TiHfPb2O6 (Fm-3m, no. 225) | DFT-PBEsol | lattice constant a: 8.022 Å | ρ: 9.479 g/cm3 | ⟨dNN⟩: 2.141 Å | shortest center-to-vertex distance in the Pb coordination polyhedron: 2.837 Å | maximum first-shell bond length around lead: 2.837 Å
Zr2CaBaO6 (I-42m, no. 121) | DFT-PBEsol | atomic volume: 14 Å³/atom
Ge (Ia-3) | AM05 | mean density of states in a window of roughly ±0.2 eV centred on EF: 0.195 states/eV per atom
Sn3Sr (Pm-3m, no. 221) | DFT-PBE | ρ: 6.365 g/cm3 | ⟨dNN⟩: 3.446 Å | lattice constant a: 4.874 Å | average distance from the Sn site to its 12 nearest neighbors: 3.446 Å
Mo2SeTe3 (P-6m2), -2% biaxial strain in the (0001) plane | DFT (LDA) (remark: doubtful: the gap is so narrow that the bands may be inverted) | electron band mass: 0.59 m_0
GaInO3 (R32, no. 155), biaxially strained by -1.5% in the (10-10) plane | DFT-PBEsol | atomic volume: 11 Å³/atom; vs experiment: unstrained GaInO3 (P63/mmc): volume 11.42 Å³/atom (diffraction)
Sr2RuTaO6 (P4/mmm) | DFT-PBEsol | magnetic moment: 0.1 μ_B/atom
CuIn5S4Se4 (Cmm2), -1.5% uniaxial strain along [010] | PET-OMat-S+D3(BJ) (machine-learned potential) | energy relative to the unstrained structure: 0.826 meV/atom | uniaxial stress (tension positive): -0.705 GPa
α-MoB2 | DFT-PBEsol | atomic volume: 9 Å³/atom; vs experiment: volume 8.14 Å³/atom (diffraction)
SnLiO3 (P4mm, no. 99) | DFT-PBEsol | ρ: 4.334 g/cm3 | ⟨dNN⟩: 2.033 Å | lattice constant a: 4.048 Å | lattice constant c: 4.060 Å | average distance from the Li site to its 8 nearest neighbors: 2.531 Å
Hf2SnSiO8 (I-4m2), -3% biaxial strain in the (001) plane | DFT-PBE | strain component in the direction normal to (001): 2.147 %
ZrSi2O6 (C222), +4.5% biaxial strain in the (001) plane, other dimensions held | DFT-PBE | ⟨dNN⟩: 1.703 Å | shortest center-to-vertex distance in the O coordination polyhedron: 1.664 Å | maximum first-shell bond length around oxygen: 1.668 Å
Mg3CdO4 (P3m1, no. 156), +1.8% shear, axes [0001] and [11-20] | DFT-PBE | ⟨dNN⟩: 2.011 Å | shortest center-to-vertex distance in the Mg coordination polyhedron: 1.983 Å | maximum first-shell bond length around magnesium: 2.028 Å
ScAuH2F2 (R3m), at 3 GPa | PBE+D3(BJ) | atomic volume: 13 Å³/atom
Ag5NBr2 (R-3m, no. 166) | DFT-PBEsol | mean density of states in a window of roughly ±0.2 eV centred on EF: 0.230 states/eV per atom
NbZrPbSnO6 (Imm2, no. 44), uniaxial strain ε = +1.5% along [100] | DFT (r2SCAN) | maximum first-shell bond length around tin: 2.381 Å | mean strain normal to the load axis: -0.582 %